Calculated properties

DFT (r2SCAN) gives InGaScP3 in No. 186 (remark: without LO-TO splitting) an ω_max(Γ) of 389 cm-1.
DFT (r2SCAN) gives InGa3AsBi3 in No. 160 a mass density of 6.820 g cm⁻³, an average distance from each atom to its closest neighbor of 2.668 Å, a lattice parameter a of 4.441 Å, a c lattice constant of 43.88 Å and an average distance from the Bi site to its 4 nearest neighbors of 2.776 Å.
PET-OMat-S (machine-learned potential) gives Cd2ZnS3 in No. 36 a mean phonon thermal conductivity κph at a temperature of 300 K of 7.756 W m-1 K-1 and an average lattice thermal conductivity of the isotopically pure crystal at 300 K of 8.038 W m-1 K-1.
BEEF-vdW predicts that SrZnO2 in No. 63 has a volume per atom of 14.6 Å³ per atom. In experiments on SrZnO2 (Pnma), the volume is 13.90 Å³/atom (diffraction).
r2SCAN+rVV10 gives RuB in No. 194 a volume per atom of 10.0 Å³ per atom.
PET-OMAD-S (machine-learned potential) gives Cd3MgS3Te in No. 156 a bulk modulus B of 52 GPa.
PET-OMAD-S (machine-learned potential) gives Cd2BeSeTe2 in No. 156 a C11 of 61.89 GPa, a C12 of 36.15 GPa, a C13 of 34.86 GPa, a C33 of 93.88 GPa and a C44 of -15.05 GPa.
DFT (r2SCAN) predicts that Li5InO4 in P2/m has a volume per atom of 9.1 Å³ per atom.